First-principles data

[r2SCAN+rVV10] monoclinic Cs2(NH2)F (Cm): V/N = 20.6 Å^3/atom
[r2SCAN+rVV10] LuSbO3 (P4/nmm): V/N = 14.1 Å^3/atom
[r²SCAN] orthorhombic Y3GaO6 (Cmc2_1): V/N = 13.3 Å^3/atom
[r²SCAN] BaSr2Cu6Al3 (P-3m1): V/N = 21.7 Å^3/atom
[r2SCAN+rVV10] orthorhombic SrIrAs (Pnma): V/N = 23.7 Å^3/atom
[PBEsol] cubic Ra2AuPb (Fm-3m): V/N = 36.5 Å^3/atom
[r2SCAN+rVV10] orthorhombic BaPdSb2 (Cmcm): V/N = 28.0 Å^3/atom
[r2SCAN+U] rhombohedral CaNiF6 (R-3): V/N = 11.0 Å^3/atom
[r2SCAN+rVV10] rhombohedral Cs2AuF (R-3m): V/N = 34.0 Å^3/atom
[r²SCAN] tetragonal La2ThS4 (I-42d): V/N = 23.3 Å^3/atom
[r2SCAN+rVV10] orthorhombic Li2InBr3 (Cmcm): V/N = 24.4 Å^3/atom
[r²SCAN] tetragonal RbLiTe (P4/nmm): V/N = 32.6 Å^3/atom
[r²SCAN] monoclinic ThCoAl (C2/m): V/N = 19.5 Å^3/atom
[r2SCAN+rVV10] GeO2 (P-31m): V/N = 16.1 Å^3/atom [observed: GeO2 (P42/mnm): volume = 9.21 Å³/atom (diffraction)]
[r2SCAN+rVV10] tetragonal CsCuMnTe2 (I-4m2): V/N = 29.6 Å^3/atom
[PBE] cubic CaPd2In (Fm-3m): V/N = 19.6 Å^3/atom
[r2SCAN+rVV10] monoclinic Sn2Sb2Se5 (C2/m): V/N = 27.8 Å^3/atom
[r2SCAN+rVV10] chalcopyrite MgSiP2: V/N = 20.7 Å^3/atom [observed: volume = 20.65 Å³/atom (diffraction)]
[r2SCAN+rVV10] orthorhombic BiSbCl6 (Fddd): V/N = 28.9 Å^3/atom
[HSE06] rhombohedral Na2Sn2O3 (R32): V/N = 17.8 Å^3/atom
[r²SCAN] RbNbB2O6 (Cm): V/N = 14.3 Å^3/atom [observed: RbNbB2O6 (Pc): volume = 13.71 Å³/atom (diffraction)]
[r2SCAN+rVV10] hexagonal Ta2CS2 (P6_3/mmc): V/N = 16.5 Å^3/atom
[r²SCAN] hexagonal CaMg2GaN3 (P6_3/mmc): V/N = 12.6 Å^3/atom
[r2SCAN+rVV10] orthorhombic Th2AsPo5 (Amm2): V/N = 32.9 Å^3/atom
[r²SCAN] trigonal AgBiCdSe3 (P3m1): V/N = 24.5 Å^3/atom
[r²SCAN] orthorhombic WCoP (Pnma): V/N = 11.9 Å^3/atom
[r2SCAN+rVV10] tetragonal InBi (I4/mmm): V/N = 29.6 Å^3/atom [observed: InBi (P4/nmm): volume = 29.88 Å³/atom (diffraction)]
[r2SCAN+rVV10] tetragonal La7Sn2Sb5 (I4/mmm): V/N = 34.9 Å^3/atom
[PBEsol] tetragonal HfAg (P4/nmm): V/N = 18.8 Å^3/atom
[r2SCAN+rVV10] tetragonal CsAgTe (P4/nmm): V/N = 34.7 Å^3/atom
[r²SCAN] CaHgOBr2 (P21/c): V/N = 24.8 Å^3/atom
[r2SCAN+rVV10] trigonal Ga2SiAsSe2 (P3m1): V/N = 23.9 Å^3/atom